Computed values

Compound & Symmetry & Case & observed & Functional & Result \\
\hline
Al3BN4 & P-43m & -0.5% biaxial strain in the (110) plane & - & r²SCAN+D4 & computed lowest direct band-gap energy E_dir 3.943 eV \\
Ca2LaTaO6 & R-3 & - & - & CAM-B3LYP & computed lowest direct band-gap energy E_dir 8.670 eV \\
MgAu2SiSe4 & I-42m, no. 121 & - & - & HISS+SOC & computed lowest direct band-gap energy E_dir 1.213 eV; hole eff. mass (directional harmonic avg.) 0.292 m0 \\
CsPbBr3 & R-3c, no. 167 & under biaxial strain of +1.5% in the (0001) plane & - & ωB97X & computed lowest direct band-gap energy E_dir 6.641 eV; ΔE vs. the undeformed cell 1.692 meV/atom; average in-plane normal stress (+ tensile, − compressive) 0.484 GPa \\
Ga3Al2N5 & I-4m2, no. 119 & pressurized to 2 GPa & Al0.4Ga0.6N (alloy, wurtzite, P63mc): band gap = 4.22 eV (film, 295 K, optical transmission) & DFT-HSE06 & computed lowest direct band-gap energy E_dir 3.879 eV \\
vacancy-ordered double perovskite Cs2GeCl6 & - & - & - & DFT-PBEsol & computed lowest direct band-gap energy E_dir 2.177 eV \\
HgZn3S4 & Amm2, no. 38 & - & - & HISS+SOC & computed lowest direct band-gap energy E_dir 2.666 eV \\
NaScCdCl6 & P3, no. 143 & - & - & DFT-HSE06 & computed lowest direct band-gap energy E_dir 3.898 eV \\
SnV2O6 & C2/c, no. 15 & same cell size and shape as SnNb2O6 & - & DFT-HSE06 & computed lowest direct band-gap energy E_dir 1.760 eV \\
In2GaAl2N5 & I-4m2, no. 119 & - & - & DFT-HSE06 & computed lowest direct band-gap energy E_dir 2.165 eV \\
CdHgZn3Se5 & Imm2 & - & - & DFT (LDA) & computed lowest direct band-gap energy E_dir 0.376 eV \\
AlSiSe & R-3m, no. 166 & - & - & DFT-HSE06 & computed lowest direct band-gap energy E_dir 2.314 eV \\
KGaGeS4 & I-4, no. 82 & same cell size and shape as KGaSnS4 & - & DFT-HSE06 & computed lowest direct band-gap energy E_dir 3.691 eV \\
CdSiP2 & I-42d & +1.2% uniaxial strain along [110] & unstrained CdSiP2 (chalcopyrite, I-42d): smallest direct gap = 2.75 eV (300 K, A, B, C transitions unresolved, electroreflectance) & DFT-HSE06 & computed lowest direct band-gap energy E_dir 1.938 eV \\
Ca3STe2 & P-3m1 & - & - & DFT-PBEsol & computed lowest direct band-gap energy E_dir 2.220 eV \\
HgZnS2 & Pna21, no. 33 & +2% biaxial strain in (001), no Poisson relaxation & - & DD-r²SCANH & computed lowest direct band-gap energy E_dir 1.868 eV \\